{"formula": "CuMg3O4", "sg": "I4/mcm", "xc": "HSE", "calculated minimum vertical gap between the valence and conduction bands [eV]": 2.63}
{"formula": "AlTlSiO4", "sg": "Pnma", "xc": "HSE", "calculated minimum vertical gap between the valence and conduction bands [eV]": 4.86}
{"formula": "cubic BAs", "sg": "F-43m", "xc": "HSE", "calculated minimum vertical gap between the valence and conduction bands [eV]": 4.12, "calculated energy gap including spin-orbit interaction [eV]": 1.75, "ρ_calc [g cm⁻³]": 5.24, "energy above the lowest-energy combination of other phases [meV per atom]": 14, "measured": "smallest direct gap 4.12 eV (298 K, ellipsometry), band gap 1.82 eV (cubic (zinc blende), single crystal, 300 K, UV-visible absorption), density 5.22 g/cm³"}
{"formula": "InYSe2", "sg": "R-3m", "xc": "HSE", "calculated minimum vertical gap between the valence and conduction bands [eV]": 2.10, "calculated energy gap including spin-orbit interaction [eV]": 1.22}